First-principles data

formula & symmetry & case & functional & remark & result & experiment \\
\hline
molybdenum & No. 229 & ε_biax = +1.6% in the (111) plane & PBEsol & - & near-Fermi-level density of states (DOS, window half-width ≈ 0.2 eV) 0.623 states/eV per atom; mean magnitude of the group velocity on the Fermi surface 7.881 10⁵ m/s; orientationally averaged unscreened plasma frequency 8.635 eV; free-carrier plasma energy in the ab plane 8.642 eV; c-axis Drude plasma frequency 8.621 eV; (ρλ)_avg over directions 6.005 10⁻¹⁶ Ω m² & Mo (Im-3m): product of resistivity and mean free path = 7.7 10⁻¹⁶ Ω m² (film, 295 K, by Fuchs' model, Fuchs-Sondheimer fit of resistivity against thickness); unstrained Mo (Im-3m): plasma energy = 7.46 eV (by Drude fit to optical constants), plasma energy = 7.2 eV (295 K, Drude fit), plasma energy = 5.78 eV (from infrared Drude fit, optical) \\
LaPdAl & No. 187 & - & r²SCAN & - & ρ0λ within the basal plane 13.02 10⁻¹⁶ Ω m²; c-axis resistivity scaling figure of merit (ρ0λ) 12.08 10⁻¹⁶ Ω m² & - \\
PdSn & No. 198 & - & TM & - & near-Fermi-level density of states (DOS, window half-width ≈ 0.2 eV) 0.296 states/eV per atom & - \\
BaRhCoP2 & I-4m2 & on the lattice of BaRhCoAs2 & HSE06 & without LO-TO splitting & top zone-centre optical mode 369 cm-1 & - \\